Simulation summary

vdW-DF2 predicts that orthorhombic Hf4Fe4Cu2Rh2AlIn3 in Fmm2, orthorhombic (+1% biaxial strain in the (001) plane) (remark: doubtful) has a magnetic moment per atom of 0.06 μB/atom.
mBEEF gives tetragonal Sc4In3N7 in I4/mmm, tetragonal a volume per atom of 12.0 Å³ per atom.
HSE06+D3 predicts that monoclinic C14H8O2 in P2_1/c, monoclinic (at 1.5 GPa) has a volume per atom of 8.9 Å³ per atom. When C14H8O2 (P21/c) at ambient pressure is measured, the volume is 9.86 Å³/atom (230 K, diffraction).
DFT-PBEsol predicts that rhombohedral Rb4HgP2 in R-3m, rhombohedral has a Hill shear modulus of 7.64 GPa, an aggregate Young's modulus Y (VRH) of 19.77 GPa, an elastic tensor component C11 of 27.64 GPa, an elastic tensor component C12 of 10.27 GPa and an elastic tensor component C13 of 7.75 GPa.